Simulation summary

ordered Ta<sub>1.5</sub>Nb<sub>0.5</sub>WAg (space group Pmm2) was studied in GGA-PBEsol, where its volume per atom equals 17.0 Å³/atom.
Ba<sub>5</sub>Hf<sub>4</sub>O<sub>13</sub> (space group I4/mmm) (+1% strain applied along the [001] axis) was studied in r²SCAN, where its volume per atom equals 15.2 Å³/atom.
Within PET-OMAD-S (machine-learned potential), ordered Mg<sub>0.5</sub>Zn<sub>0.5</sub>S<sub>0.25</sub>Se<sub>0.75</sub> (space group R3m) is found to have a volume per atom of 23.3 Å³/atom.
ordered Hf<sub>0.5</sub>Zr<sub>0.5</sub>IrCoIn (space group P-4m2) was studied in GGA-PBEsol, where its volume per atom equals 16.0 Å³/atom.
MgAg<sub>2</sub>GeSe<sub>4</sub> (space group Ama2) was studied in r²SCAN, where its volume per atom equals 25.8 Å³/atom.
Within GGA-PBEsol, Al5Ni4 (space group I4/mmm) is found to have a volume per atom of 12.4 Å³/atom.
Within GGA-PBEsol, Ba2CuAs2 (space group Cmc21) is found to have a volume per atom of 30.4 Å³/atom.
Within GGA-PBEsol, ordered Mg<sub>0.5</sub>Zn<sub>0.5</sub>S (space group Pm) is found to have a volume per atom of 20.8 Å³/atom.
Within r²SCAN, ordered InP<sub>0.25</sub>As<sub>0.25</sub>Sb<sub>0.5</sub> (space group Aem2) (at a pressure of 2 GPa) is found to have a volume per atom of 29.8 Å³/atom.
ordered Hf<sub>0.2</sub>Zr<sub>0.8</sub>N (space group I4/mmm) was studied in PET-MAD-S 1.6 (machine-learned potential), where its volume per atom equals 12.1 Å³/atom.
cubic perovskite SrNbO<sub>3</sub> ((111)-plane biaxial strain: +1.6%) was studied in GGA-PBEsol, where its volume per atom equals 13.2 Å³/atom. In experiments on unstrained SrNbO3 (Pnma), the volume is 13.07 Å³/atom (diffraction).
ordered CdHf<sub>0.5</sub>Zr<sub>0.5</sub>N<sub>2</sub> (space group P2/m) was studied in HISS+SOC, where its volume per atom equals 12.6 Å³/atom.
MgCo<sub>2</sub>B<sub>2</sub> (space group I4/mmm) was studied in TM, where its volume per atom equals 9.5 Å³/atom.
Ga<sub>4</sub>Al<sub>2</sub>AsSb<sub>5</sub> (space group C2) ((001)-plane biaxial strain: -1%) was studied in HSE, where its volume per atom equals 27.6 Å³/atom.
Within GGA-PBEsol, NaAg<sub>3</sub>HfS<sub>4</sub> (space group P-43m) is found to have a volume per atom of 24.2 Å³/atom.
In<sub>2</sub>Ga<sub>5</sub>PSb<sub>6</sub> (space group R3m) (+3.6% strain applied along the [0001] axis) was studied in GGA-PBEsol, where its volume per atom equals 29.6 Å³/atom.
Within TM, In<sub>4</sub>NP<sub>3</sub> (space group P3m1) is found to have a volume per atom of 22.8 Å³/atom.
Within MACE-MPA-0 (machine-learned potential), V<sub>2</sub>GaC (space group P6<sub>3</sub>/mmc) ((10-10)-plane biaxial strain: -1.2%) is found to have a volume per atom of 11.8 Å³/atom.
Within BEEF-vdW, TaTi<sub>2</sub>Se<sub>6</sub> (space group C2/m) ((001)-plane biaxial strain: -3.6%) is found to have a volume per atom of 23.8 Å³/atom.
Cu4CdHgSn2Te8 (space group Amm2) (at 2 GPa) was studied in SOGGA, where its volume per atom equals 28.1 Å³/atom.
In<sub>2</sub>Sn<sub>7</sub> (space group P-31m) ((0001)-plane biaxial strain: +0.5%) was studied in r²SCAN, where its volume per atom equals 27.4 Å³/atom.
Within r²SCAN+D3(BJ), Hf2Ti2SnS10 (space group C2/m) is found to have a volume per atom of 21.2 Å³/atom.
Within HSE03, Ti<sub>3</sub>W<sub>3</sub>C<sub>4</sub> (space group P3m1) is found to have a volume per atom of 12.1 Å³/atom.
Within r²SCAN+D3(BJ), ZrTaTi<sub>2</sub>V<sub>2</sub>Ru<sub>2</sub> (space group P-4m2) is found to have a volume per atom of 15.7 Å³/atom.
Within LDA, NiCuAl<sub>2</sub> (space group Imm2) is found to have a volume per atom of 12.2 Å³/atom.
CaTlInPbBr<sub>6</sub> (space group R3) was studied in PET-OMat-S (machine-learned potential), where its volume per atom equals 38.2 Å³/atom.
Within HSE, V3Co (space group Pm-3n) (+1% uniaxial strain along [110]) is found to have a volume per atom of 12.1 Å³/atom.
Within r²SCAN, Ba2AlNbO6 (space group Fm-3m) is found to have a volume per atom of 12.7 Å³/atom.
Within HSEsol, Cu6Si (space group R-3m) is found to have a volume per atom of 11.6 Å³/atom.
Within GGA-PBEsol, Pt<sub>6</sub>AgAu (space group P4/mmm) ((001)-plane biaxial strain: -1.5%) is found to have a volume per atom of 15.3 Å³/atom.
Within GGA-PBEsol, Pb<sub>2</sub>CaNBi (space group P4/mmm) is found to have a volume per atom of 24.4 Å³/atom.
Within r²SCAN+D3(BJ), ZrSe<sub>2</sub> (space group R-3m) is found to have a volume per atom of 25.9 Å³/atom.